According to PBEsol, MgScPtSi (P63mc) (-3% uniaxial strain along [1-100]) has a mean atomic volume of 17.1 Å3/atom.
At the LAK level, Pb2SeTe (C2/m, #12) (P2/m order with 50% unlike pairs) (remark: doubtful: it includes the strain energy of another functional's geometry) shows a relative energy E_rel (reference: R-3m ordering) of -0.045 meV per atom.
According to MS2, MoO9W2 (Cmmm, #65) (remark: doubtful: it includes the strain energy of another functional's geometry) has an E_f of -2.07 eV atom⁻¹.
At the PBEsol level, a two-dimensional structure of Hf3S4Se2 shows a valence band maximum below the vacuum level of 5.85 eV.
According to SCAN, Ge2Pd6Si (P-6, #174) has a density of states within about 0.2 eV of the Fermi energy of 0.203 states/eV per atom.
Experimentally, NiBr2 (R-3m) at ambient pressure has a volume of 24.21 Å³/atom (diffraction). At the LDA level, NiBr2 (P-3m1) (at 3 GPa) shows a mean atomic volume of 20.1 Å3/atom.
At the PBE level, Pb2ZrSnO6 (P4/mmm) (on the lattice of Pb2TiSnO6) shows a direction-averaged hole mass mh (harmonic mean) of 0.476 mₑ.
According to mBJ, BaCaO6Sn2 (P4/mmm, #123) has a me* of 0.27 mₑ.
At the PBE level, AgBi2Mg4Sb3 (Pm, #6) shows an E_f of -0.09 eV atom⁻¹.
Experiment gives CMgO3 (R-3c) a volume of 9.31 Å³/atom (diffraction). According to PBEsol+U, magnesite (CMgO3) (R-3c, #167) has a mean atomic volume of 9.3 Å3/atom.
According to PBEsol, GaAlN2 (P3m1) (+1% biaxial strain in the (0001) plane) has a mean atomic volume of 11.1 Å3/atom.
At the PBE+D4 level, CdHgTe5Zn3 (Cm, #8) (+1% uniaxial strain along [001]) shows a mean atomic volume of 31.1 Å3/atom.
At the PBEsol level, BGaP2 (P3m1, #156) (+2% biaxial strain in the (0001) plane) shows a mean atomic volume of 16.1 Å3/atom.
According to r²SCAN, Li2O3Si (Cmc21, #36) has a calculated bandgap of 6.11 eV.
At the PBEsol level, ScAlP2 (P3m1) (at 4 GPa) shows a mean atomic volume of 21.9 Å3/atom.
Experiment gives LaO4Ta (Cmc21) a volume of 13.61 Å³/atom (diffraction). According to r²SCAN, LaO4Ta (Cmmm, #65) has a mean atomic volume of 14.8 Å3/atom.